Within HSEsol, InAl3N4 (Pmn21) is found to have a calculated smallest direct gap of 4.04 eV, a calculated fundamental gap including spin–orbit effects of 4.04 eV, a D_calc of 4.63 g/cm³ and a decomposition energy (negative if stable) of 19 meV per atom. Ag2Ga3AlO6(OH)2 (Pm) was studied in r2SCAN meta-GGA, where its modulus of rigidity (G) equals 53 GPa and its Young's modulus E equals 141 GPa. Within r2SCAN+rVV10, Cs6K2Au5Br3 (P4/mmm) is found to have a total magnetic moment per atom of 0.00 μ_B/atom. Within r2SCAN meta-GGA, LaY2Ge2Te (Pmmn) is found to have a calculated band-gap energy of 0.00 eV. Li2B3C2N (Cmcm) was studied in HSE06 hybrid DFT, where its calculated smallest direct gap equals 2.07 eV. LiMn2(PO4)2·2H2O (P1) was studied in r2SCAN+U, where its total magnetic moment per atom equals 0.00 μ_B/atom. TlLuZr2O6 (R-3) was studied in r2SCAN meta-GGA, where its total magnetic moment per atom equals 0.00 μ_B/atom. KGd(CO3)2 (Pmc21) was studied in PBEsol ΔSCF, scaled to measurement, where its estimated E_abs (Ce³⁺, lowest 4f→5d) equals 3.59 eV. Within band alignment in G0W0 (on r2SCAN's bands), a U2V2O9(SeO4)2(011) slab (P-1) is found to have an ionization energy (G0W0) of 9.06 eV and an electron affinity χ at the G_0W_0 level of 4.92 eV. a Li12Mg5Zn4S15(011) slab (Imm2) was studied in r2SCAN meta-GGA (remark: may be polar), where its surface energy γ equals 0.61 J/m^2. In2Se5 (P21/m) was studied in r2SCAN+rVV10, where its modulus of rigidity (G) equals 11 GPa and its Young's modulus E equals 27 GPa. Within r2SCAN+rVV10, a KPrSe2(10-14) slab (R-3m) (remark: 4f levels left out) is found to have a VBM depth below vacuum of 4.91 eV.